{"compound": "AgCuAs2S2", "space_group": "Pmn21", "method": "PBE", "volume [Å³/atom]": 22.0}
{"compound": "ZnGe2SiO5", "space_group": "P3m1", "method": "rVV10", "volume [Å³/atom]": 13.3}
{"compound": "Y2Sc4InN7", "space_group": "Cm", "method": "LDA", "volume [Å³/atom]": 12.0}
{"compound": "tetragonal barium metatitanate", "system": "at 8 GPa", "method": "PBEsol", "volume [Å³/atom]": 12.1, "experiment": "BaTiO3 (P4mm) at ambient pressure: volume 12.86 Å³/atom (diffraction)"}
{"compound": "Sc2GeHfO7", "space_group": "Cm", "system": "+2% biaxial strain in the (001) plane", "method": "revTPSS", "volume [Å³/atom]": 14.0}
{"compound": "PdV2O4", "space_group": "Imma", "method": "PBE+U", "volume [Å³/atom]": 11.9}
{"compound": "ZrTiSi2", "space_group": "P21/m", "system": "+1.6% biaxial strain in the (001) plane", "method": "MACE-MPA-0 (machine-learned potential)", "volume [Å³/atom]": 16.6}
{"compound": "Ga5P2As3", "space_group": "Imm2", "system": "+2% uniaxial strain along [010]", "method": "PBEsol", "volume [Å³/atom]": 21.8}
{"compound": "KLaTi2O6", "space_group": "I-42m", "method": "PBEsol", "volume [Å³/atom]": 11.7}
{"compound": "CsCl-type MgAu", "system": "at 12 GPa", "method": "LAK", "volume [Å³/atom]": 16.2, "experiment": "MgAu (Pm-3m) at ambient pressure: volume 17.31 Å³/atom (diffraction)"}
{"compound": "Sr2HfZrO6", "space_group": "Pmm2", "system": "at 3 GPa", "method": "PBEsol", "volume [Å³/atom]": 13.7}
{"compound": "Mn3Pt", "space_group": "P-4m2", "system": "-0.75% biaxial strain in the (001) plane", "method": "PBEsol", "volume [Å³/atom]": 12.5, "experiment": "unstrained Mn3Pt (Pm-3m): volume 14.08 Å³/atom (diffraction)"}
{"compound": "CdBiS2Br", "space_group": "C2/m", "method": "PET-OMAD-S (machine-learned potential)", "volume [Å³/atom]": 24.3, "experiment": "volume 24.94 Å³/atom (293 K, diffraction)"}
{"compound": "PdCo2Ni", "space_group": "P21/m", "system": "-1% biaxial strain in the (100) plane", "method": "PET-OMat-S (machine-learned potential)", "volume [Å³/atom]": 11.9}
{"compound": "InGaTeSe", "space_group": "Ima2", "system": "+1% uniaxial strain along [100]", "method": "r2SCAN", "volume [Å³/atom]": 28.8}
{"compound": "β1-NiZn", "space_group": "P4/mmm", "method": "MS2", "volume [Å³/atom]": 11.4, "experiment": "volume 12.19 Å³/atom (diffraction)"}
{"compound": "SrMnSi2", "space_group": "I4/mmm", "system": "at 4 GPa", "method": "MACE-MPA-0 (machine-learned potential)", "volume [Å³/atom]": 19.6}
{"compound": "SrCaZr2O6", "space_group": "I-42m", "method": "WC", "volume [Å³/atom]": 13.4}
{"compound": "MgZnSe2", "space_group": "Cm", "system": "+0.8% biaxial strain in the (100) plane", "method": "PET-MAD-S 1.6 (machine-learned potential)", "volume [Å³/atom]": 24.8}
{"compound": "K2Ca2AsSb", "space_group": "P4mm", "method": "LDA", "volume [Å³/atom]": 33.8}
{"compound": "CoAuCu2Sn4", "space_group": "P3m1", "system": "at 3 GPa", "method": "CHGNet 0.3.0 (machine-learned potential)", "volume [Å³/atom]": 18.9}
{"compound": "hcp copper", "method": "PBEsol", "volume [Å³/atom]": 11.5, "experiment": "Cu (Fm-3m): volume 11.81 Å³/atom (diffraction)"}
{"compound": "GaAlAs2", "space_group": "Cm", "system": "+0.75% uniaxial strain along [100]", "method": "PBEsol", "volume [Å³/atom]": 23.1}
{"compound": "β-Sn3N4", "space_group": "P63/m", "system": "+1% biaxial strain in the (11-20) plane", "method": "PET-OMat-S+D3(BJ) (machine-learned potential)", "volume [Å³/atom]": 16.9}